{"compound": "tetragonal BaCdAsF", "space_group": "P4/nmm", "method": "PBEsol", "formation energy [eV/atom]": -1.9}
{"compound": "orthorhombic BaLaAl2Ge2", "space_group": "Pmm2", "method": "PBE", "computed Eg [eV]": 0.0}
{"compound": "α-magnesium chloride", "method": "LDA", "cell volume per atom [Å³ per atom]": 21, "observed": "volume 21.88 Å³/atom (diffraction)"}
{"compound": "tetragonal TiTaC2", "space_group": "P4/mmm", "method": "PBEsol", "formation energy [eV/atom]": -0.9}
{"compound": "trigonal BVCSn", "space_group": "P3m1", "method": "PBE", "computed Eg [eV]": 0.0}
{"compound": "cubic AuLi3", "space_group": "Fm-3m", "method": "PBE", "D(E) averaged from about 0.2 eV below to about 0.2 eV above EF [states/eV per atom]": 0.330, "mean magnitude of the group velocity on the Fermi surface [10⁵ m/s]": 7.230}
{"compound": "trigonal ordered W0.25Mo0.75S1.5Se0.5", "space_group": "P3m1", "method": "GFN1-xTB (tight binding)", "remark": "doubtful: it relaxed to a cell whose proportions differ from the given one's by over 8%", "cell volume per atom [Å³ per atom]": 18}
{"compound": "rhombohedral yttrium orthoaluminate", "space_group": "R32", "system": "-3% uniaxial deformation along [0001]", "method": "GW (G₀W₀@PBE)", "computed Eg [eV]": 5.9}